Simulation summary

crystal	space group	case	theory	computed electronic band gap [eV]	measured
Ba2 Pd1 Rh1	R3m, #160	+2.25% strain applied along the [1-100] axis	HISS+SOC	0.00	-
tungsten diphosphide (WP₂)	C2/m, #12	+3% (100) biaxial strain, out-of-plane dimension fixed	rMS-RPBEl	0.00	unstrained WP2 (Cmc21): band gap = 0 eV (a metal, no gap)
GaAlIn3BAs6	Cm	-	hybrid DFT (HSE06)	0.58	-
Fr2 I6 In1 Y1	Fm-3m, #225	-	SOGGA11	3.61	-